Calculated properties

When bismuth tungstate in Aea2 is calculated with DFT-r2SCAN, the mean ε_∞ is 5.66.
We ran DFT-r2SCAN on NaErS2 in R-3m and found that its mean ε_∞ is 4.80, its ⟨ε_static⟩ is 12.6, its average polar optical phonon energy ħω_po is 38 meV and its average phonon energy ⟨ħω⟩ is 22 meV.
We ran r2SCAN+rVV10 and r2SCAN on Sb2Se2S in R3m and found that its mean ε_∞ is 19.76.
When CuSiAsS in R3m is calculated with DFT-r2SCAN, the mean ε_∞ is 10.30.
When beta-GaS in P63/mmc is calculated with DFT-r2SCAN, the mean ε_∞ is 5.90, the ⟨ε_static⟩ is 8.0, the average polar optical phonon energy ħω_po is 44 meV and the average phonon energy ⟨ħω⟩ is 28 meV. In experiments on it, the electronic permittivity is 6.54 (beta, hexagonal layered, single crystal, in the basal plane, 300 K, refractive index dispersion from transmission and reflection) and the static permittivity is 8.63 (average over crystal directions).
When ordered GeTe0.5Se0.5 in R-3m is calculated with DFT-r2SCAN, the mean ε_∞ is 60.45.
When InVO2(SeO3)2 in Pm is calculated with DFT-r2SCAN, the mean ε_∞ is 4.08.
When Ag2MgSnTe4 in I-4 is calculated with r2SCAN+rVV10 and r2SCAN, the mean ε_∞ is 9.39.
When ordered Ba0.75Ca0.25O in Amm2 is calculated with DFT-r2SCAN, the mean ε_∞ is 3.78.
We ran DFT-r2SCAN on γ-tristrontium tungstate and found that its mean ε_∞ is 3.95.
We ran r2SCAN+rVV10 and r2SCAN on Sn2GeF8 in C2/m and found that its mean ε_∞ is 2.74.
When ordered Sn0.25Ge0.75Te in Pmn2_1 is calculated with r2SCAN+rVV10 and r2SCAN, the mean ε_∞ is 41.49.
We ran DFT-r2SCAN on RbZnP3O9 in R32 and found that its mean ε_∞ is 2.27.
We ran r2SCAN+rVV10 and r2SCAN on Ga4SnSb2Te in I-42m and found that its mean ε_∞ is 15.64.
When As2Se3 in P-3m1 is calculated with r2SCAN+rVV10 and r2SCAN, the mean ε_∞ is 24.82. Experiment gives As2Se3 (phase not stated) an electronic permittivity of 8.8 (along c, 300 K).
When Cu2InGaTe2Se2 in C2 is calculated with r2SCAN+rVV10 and r2SCAN, the mean ε_∞ is 11.29.
We ran DFT-r2SCAN on AgCu2AsS4 in I-42m and found that its mean ε_∞ is 12.05.
We ran DFT-r2SCAN on N2H9InP2O8 in Fdd2 and found that its mean ε_∞ is 2.64.
When Ba2Ga2O5 in Imma is calculated with DFT-r2SCAN, the mean ε_∞ is 4.25.
When Pb3SnTe4 in P4/mmm is calculated with r2SCAN+rVV10 and r2SCAN, the mean ε_∞ is 28.24. Experimentally, Sn0.25Pb0.75Te (alloy, Fm-3m) has an electronic permittivity of 38 (film, 300 K, infrared reflectivity).
We ran DFT-r2SCAN on Cu3PSe3S in Cm and found that its mean ε_∞ is 12.63.
We ran DFT-r2SCAN on Ta3O6N in Cm and found that its mean ε_∞ is 5.20.
When ordered AgInTe1.5Se0.5 in C2 is calculated with r2SCAN+rVV10 and r2SCAN, the mean ε_∞ is 9.49.
We ran DFT-r2SCAN on Ti3Sn2O10 in Cmm2 and found that its mean ε_∞ is 5.60.
When calcium orthovanadate in C2/m is calculated with DFT-r2SCAN, the mean ε_∞ is 3.69.
We ran DFT-r2SCAN on B-tantalum pentoxide and found that its mean ε_∞ is 5.10, its ⟨ε_static⟩ is 30.4, its average polar optical phonon energy ħω_po is 86 meV and its average phonon energy ⟨ħω⟩ is 48 meV. As measured, Ta2O5 (phase not stated) has an electronic permittivity of 4.84 (from refractive index squared). As measured, Ta2O5 (β) has a static permittivity of 24 (292 K, at 1 kHz).
We ran DFT-r2SCAN on beta-indium monoselenide in P6_3/mmc and found that its mean ε_∞ is 7.10, its ⟨ε_static⟩ is 9.5, its average polar optical phonon energy ħω_po is 26 meV and its average phonon energy ⟨ħω⟩ is 16 meV. As measured, it has an electronic permittivity of 6.7 (β, in the basal plane, 298 K, Lorentz oscillator reflectance fit). As measured, InSe (phase not stated) has a static permittivity of 10.6.
We ran DFT-r2SCAN on oxyapatite (Ca10O(PO4)6) and found that its mean ε_∞ is 2.80.
When BaCaZnSb2 in Cmc21 is calculated with r2SCAN+rVV10 and r2SCAN, the mean ε_∞ is 11.10.
We ran DFT-r2SCAN on ZnInON in Pmc21 and found that its mean ε_∞ is 6.95.
When ordered CdTe0.2Se0.8 in P3m1 is calculated with r2SCAN+rVV10 and r2SCAN, the mean ε_∞ is 6.67.
We ran r2SCAN+rVV10 and r2SCAN on chalcopyrite-ordered In0.5Ga0.5As and found that its mean ε_∞ is 12.25.